Computed values

Calculations on 15R-SiC (+1.6% strain along [1-100], no Poisson relaxation) with r2SCAN yield a mean distance to the nearest neighbour of 1.892 Å, a shortest distance from C to its first shell of neighbours of 1.891 Å and a longest distance from C to its first shell of neighbours of 1.905 Å.

Calculations on VP in I41md with PBEsol+DMFT yield a largest lasting moment of a d shell in the paramagnet of 0.108 μB, a largest instantaneous moment of a d shell of 1.833 μB and a mass enhancement of the quasiparticles of 1.200.

Calculations on MnFe2PtPd2 in P2/m with r2SCAN (remark: not the ground state) yield a calculated band gap of 0.0 eV.

With HSE06, we obtain for LuBiAl2O6 in P4/mmm a calculated smallest direct gap of 4.500 eV.

Calculations on ordered VReS0.5Te3.5 in P3m1 with HSE06 yield a net magnetic moment of 0.3 μB/atom.

With HSE06, we obtain for ordered Mg0.5Zn0.5LaAl in Immm a calculated band gap of 0.0 eV.

With PET-OMat-S (machine-learned potential), we obtain for Ag2CdSiS2Se2 in C2 (-0.8% [010] uniaxial strain) a volume of 24 Å³/atom.

With HSE03, we obtain for FeCoPd4Ni10 in C2/m (-1% [010] uniaxial strain) a calculated band gap of 0.0 eV.

Calculations on K2IrF6 in P-3m1 with vdW-DF-cx yield a volume of 15 Å³/atom. Experiment gives K2IrF6 (P-3m1) a volume of 15.00 Å³/atom (diffraction).

With SevenNet-0 (machine-learned potential), we obtain for LaYAl2O6 in Imm2 (at 12 GPa) a volume of 10 Å³/atom.

Calculations on HfNbCPb in P-3m1 with r2SCAN yield a density of 11.79 g/cm³, a mean distance to the nearest neighbour of 2.448 Å, a lattice constant a of 3.360 Å, a lattice constant c of 14.13 Å and a mean distance from the Pb site to its 12 nearest neighbours of 3.226 Å.

With B3LYP, we obtain for CI4 in I-42m (+1.6% strain along [110], no Poisson relaxation) a calculated smallest direct gap of 2.398 eV.

Calculations on La2CoPtC in P4/mmm with r2SCAN yield a bulk modulus of 109 GPa.

With PBEsol, we obtain for PdCu2Sn4 in R-3m a volume of 20 Å³/atom.

Calculations on WTiS2Se2 in P3m1 (on the lattice of WZrS2Se2) with optB88-vdW yield a density of states within about 0.2 eV of the Fermi level of 0.437 states/eV per atom.

With PBEsol, we obtain for KLaHf2O6 in Amm2 a mean electron effective mass of 0.62 m_e.